{"compound": "tetragonal Ba3 Be1 N2 O1", "space_group": "P4/mmm", "method": "AM05", "calculated band-gap energy [eV]": 0.5}
{"compound": "Cd4MgZnSe5Te", "space_group": "Cm", "system": "-1% biaxial strain in the (001) plane", "method": "r²SCAN", "E_strain [meV/atom]": 1.161, "direction-averaged in-plane stress σip (positive for tension) [GPa]": -0.662}
{"compound": "rhombohedral Rh2 Sr1 Zn1", "space_group": "R-3m", "method": "HSE03+SOC", "electronic DOS in a window of about ±0.2 eV centered on the Fermi energy [states/eV per atom]": 0.454, "average electron speed at the Fermi level [10⁵ m/s]": 3.947}
{"compound": "rhombohedral Ag6 N2 O6 S1 Se1", "space_group": "R3", "method": "MACE-MPA-0 (machine-learned potential)", "bulk modulus K [GPa]": 34}
{"compound": "perovskite KTaO3", "method": "r²SCAN", "cell volume per atom [Å^3/atom]": 13, "expt.": "volume = 12.69 Å³/atom (298 K, diffraction)"}
{"compound": "trigonal As1 Bi2 Ga3", "space_group": "P3m1", "method": "PBEsol", "remark": "metallic, and in good metals electrons carry most of the heat; the lattice part leaves out scattering by electrons, so may be too high", "frequency of the lowest Γ-point optical mode (negative values denote imaginary frequencies) [cm⁻¹]": 27.68, "average lattice thermal conductivity at 300 K [W/m·K]": 6.718, "lattice thermal conductivity perpendicular to the c axis at 300 K [W/m·K]": 7.026, "average κL at 300 K (isotopically pure) [W/m·K]": 6.752}
{"compound": "rhombohedral Cd1 F6 Si1", "space_group": "R-3", "system": "-2% isotropic strain within the (10-10) plane", "method": "HSE06", "c-axis length [Å]": 13.30, "ρ [g cm⁻³]": 4.056, "avg. NN distance rNN [Å]": 1.756, "shortest F nearest-neighbour distance [Å]": 1.688, "maximum first-shell bond length around fluorine [Å]": 1.690, "(10-10) out-of-plane strain [%]": 1.125}
{"compound": "rhombohedral Hf1 O6 Si1 Zn2", "space_group": "R3", "method": "SevenNet-l3i5+D3(BJ) (machine-learned potential)", "shear modulus (VRH average) [GPa]": 97.67, "E_VRH [GPa]": 254.9, "c11 [GPa]": 390.2, "c12 [GPa]": 175.3, "c13 [GPa]": 145.5, "c33 [GPa]": 281.7}
{"compound": "trigonal ordered HfSeTe0.25S0.75", "space_group": "P3m1", "method": "rVV10", "formation energy from the elements [eV atom⁻¹]": -1.4}
{"compound": "Ba2AgSb", "space_group": "R3m", "method": "WC", "me* [m0]": 0.38}
{"compound": "orthorhombic Ag1 Se1 Sr1 Te2 Y1", "space_group": "Cmcm", "method": "PBEsol", "remark": "doubtful", "static dielectric constant ε0": 18}
{"compound": "monoclinic Cs1 Nb1 Rb2 Se3 Te1", "space_group": "Cm", "system": "+3% [010] uniaxial strain", "method": "HSE06", "calculated band-gap energy [eV]": 2.6}
{"compound": "rhombohedral Pt3 S8", "space_group": "R-3", "method": "HSE06", "calculated band-gap energy [eV]": 0.0}
{"compound": "B2 RuSi", "method": "PBEsol+DMFT", "largest persistent d-electron local moment in the paramagnet [Bohr magnetons]": 0.031, "largest instantaneous d-electron local moment [Bohr magnetons]": 1.399, "ratio of the quasiparticle effective mass to the band mass": 1.058}
{"compound": "orthorhombic S", "space_group": "C222_1", "system": "+1.5% isotropic strain within the (001) plane", "method": "r2SCAN+D3(BJ)", "cell volume per atom [Å^3/atom]": 25, "expt.": "unstrained S (Fddd): volume = 25.78 Å³/atom (diffraction)"}
{"compound": "monoclinic I4 In1 Na1 Rb2", "space_group": "P2/m", "method": "LDA", "remark": "doubtful", "hole eff. mass (directional harmonic avg.) [m0]": 1.026}
{"compound": "PdPtAgAl", "space_group": "I4/mmm", "method": "r²SCAN", "calculated band-gap energy [eV]": 0.0}
{"compound": "tetragonal Mg1 Pd1 Zn2", "space_group": "I4/mmm", "method": "r²SCAN", "in-plane ρλ product [10⁻¹⁶ Ω m²]": 10.80, "ρλ along the c-axis [10⁻¹⁶ Ω m²]": 17.51}
{"compound": "tetragonal Pd3 Ti4 V1", "space_group": "P4/mmm", "method": "HSE06", "cell volume per atom [Å^3/atom]": 15}
{"compound": "monoclinic Ag2 Au1 F6 Li3", "space_group": "C2/m", "method": "PBEsol", "formation energy from the elements [eV atom⁻¹]": -1.9}
{"compound": "tetragonal Be1 Bi4 Cd1 Sn2", "space_group": "I-4", "method": "r2SCAN+rVV10+SOC", "calculated band-gap energy [eV]": 0.0}
{"compound": "monoclinic Hg1 Mg1 Se3 Zn1", "space_group": "Cm", "method": "PBEsol", "frequency of the lowest Γ-point optical mode (negative values denote imaginary frequencies) [cm⁻¹]": 33.59}
{"compound": "Na2LiRhCl6", "space_group": "R3", "method": "PBEsol+DMFT", "largest persistent d-electron local moment in the paramagnet [Bohr magnetons]": 0.011, "largest instantaneous d-electron local moment [Bohr magnetons]": 1.082}
{"compound": "orthorhombic Al6 N1 P5", "space_group": "Pmm2", "method": "r²SCAN", "cell volume per atom [Å^3/atom]": 19}
{"compound": "ZnSbAs2", "space_group": "Cm", "method": "HSE06", "remark": "doubtful: it includes the strain energy of another functional's geometry", "formation energy from the elements [eV atom⁻¹]": 0.0}
{"compound": "TiNiPd2", "space_group": "P4/mmm", "system": "at 6 GPa", "method": "optB86b-vdW", "electronic DOS in a window of about ±0.2 eV centered on the Fermi energy [states/eV per atom]": 0.515, "average electron speed at the Fermi level [10⁵ m/s]": 2.090}
{"compound": "rhombohedral Al1 C1 Nb2", "space_group": "R-3m", "system": "+3% isotropic strain within the (0001) plane", "method": "r²SCAN", "frequency of the lowest Γ-point optical mode (negative values denote imaginary frequencies) [cm⁻¹]": 159.4}
{"compound": "trigonal S1 Se5 Ti2 Zr1", "space_group": "P3m1", "method": "r²SCAN", "remark": "doubtful: it includes the strain energy of another functional's geometry", "formation energy from the elements [eV atom⁻¹]": -1.4}
{"compound": "monoclinic I4 Li2 Sr1", "space_group": "C2/m", "method": "r²SCAN", "cell volume per atom [Å^3/atom]": 40}
{"compound": "monoclinic Ga1 Li2 Mg2 O6 Tl1", "space_group": "C2", "system": "-0.75% isotropic strain within the (001) plane", "method": "PBEsol", "remark": "without LO-TO splitting", "highest phonon wavenumber at q = 0 (without LO–TO splitting) [cm⁻¹]": 583}
{"compound": "tetragonal Ba1 Mg1 Pt2 Zn1", "space_group": "I-4m2", "method": "PET-MAD-S 1.6 (machine-learned potential)", "c44 [GPa]": 33.49, "Voigt-Reuss-Hill Poisson ratio ν_VRH": 0.328, "longitudinal acoustic velocity (polycrystalline average) [km/s]": 3.433, "polycrystalline transverse sound velocity [km/s]": 1.736, "elastic-constant Debye temperature TD [K]": 208.1}
{"compound": "hexagonal Al2 Pd1", "space_group": "P-62m", "method": "r²SCAN", "ρ [g cm⁻³]": 5.930, "avg. NN distance rNN [Å]": 2.604, "a-axis lattice constant [Å]": 7.219, "c-axis length [Å]": 2.985, "mean bond length between the Pd site and its 11 nearest neighbours [Å]": 2.712}